First-principles data

At the DFT (r2SCAN) level, avicennite (O3Tl2) shows a shear modulus of 34 GPa and a Young's modulus of 94 GPa.
At the DFT (r2SCAN) level, tetragonal Mn3Ni in I4/mmm, No. 139 shows an energy of formation of -0.1 eV per atom.
At the DFT (r2SCAN) level, orthorhombic B4Ba2Ir5 in Fmmm, No. 69 shows a net moment of 0.0 μB per atom.
At the DFT (r2SCAN) level, tetragonal B2CoFe2(201) in P4/mbm, No. 127 shows a surface energy of 2.5 J/m².
At the r²SCAN+rVV10 level, the (010) surface of EuPdHg2 in Cmcm shows a work function of 3.1 eV.
At the r²SCAN+rVV10 level, cubic F2Hg3S2(310) in I213, No. 199 (remark: may be polar) shows a surface energy of 0.7 J/m².
According to DFT (r2SCAN), rhombohedral Nb3O(20-25) in R-3c, No. 167 has a surface energy of 2.1 J/m².
According to G₀W₀@r²SCAN (with r²SCAN's spin-orbit coupling added), Ag2ZnSnSe2S2 in C2 has a theoretical least direct gap by G0W0 with spin-orbit coupling of 1.36 eV and a theoretical excess of the least direct gap over the band gap by G0W0 with spin-orbit coupling of 0.00 eV.
At the hybrid DFT (HSE06) level, monoclinic HK3O8Se2 in C2/c, No. 15 shows a theoretical band gap of 5.9 eV.
According to hybrid DFT (HSE06), monoclinic As2O9Sr2V in Cc, No. 9 (remark: the magnetic order is undecided) has a largest atomic moment of 0.72 μB, a magnetisation of 0.06 T and a lead of parallel spins over the best other order of 0.0 meV per magnetic atom.
According to DFT (r2SCAN), rhombohedral Co4Si3Zn(11-20) in R3, No. 146 has a surface energy of 2.3 J/m².
At the DFT (r2SCAN) level, inverse perovskite Eu3OPb shows a net moment of 4.2 μB per atom.
According to r²SCAN+rVV10, the (001) surface of MnAl2Te4 in I-42m has a surface energy of 0.5 J/m².
According to r²SCAN+DMFT at 600 K with a fixed double counting, paramagnetic, tetragonal Fe3Ni2 in P4/mmm, No. 123 has a paramagnet's gap by DMFT of 0.0 eV, a largest instantaneous local moment along one axis by DMFT of 2.46 μB and a lasting local moment by DMFT of 2.00 μB.
According to DFT (r2SCAN), GaPO4 in C2221 has a volume of 14 Å³ per atom. Experiment gives GaPO4 (C2221) a volume of 13.89 Å³/atom (diffraction).
At the hybrid DFT (HSE06) level, orthorhombic Ca2S4Si in Pnma, No. 62 shows a theoretical band gap of 4.2 eV.
At the r²SCAN+DMFT at 600 K with a fixed double counting, paramagnetic level, tetragonal NaNb6Se8 in I-42m, No. 121 (double counting: fixed, bands: r2scan, kelvin: 600) shows a paramagnet's gap by DMFT of 0.0 eV and a lasting local moment by DMFT of 0.84 μB.
According to hybrid DFT (HSE06), Li4SnSe4 in Pnma has a theoretical band gap of 2.6 eV.
At the DFT (r2SCAN) level, ThRhSb in F-43m shows an energy of formation of -1.2 eV per atom.
According to DFT (r2SCAN), Y3IrGe3 in C2/m has a net moment of 0.0 μB per atom.
At the DFT (r2SCAN) level, cubic BiLi2Na in Fm-3m, No. 225 shows an energy of formation of -0.6 eV per atom.
At the DFT (r2SCAN) level, tetragonal Be3Fe in I4/mmm, No. 139 (without spin polarization) shows a shear modulus of 155 GPa and a Young's modulus of 360 GPa.
According to DFT (r2SCAN), cubic CaH6LiNi in F-43m, No. 216 has an energy of formation of -0.4 eV per atom.
At the DFT (r2SCAN) level, hexagonal Rh3Sn in P63/mmc, No. 194 shows a bulk modulus of 223 GPa.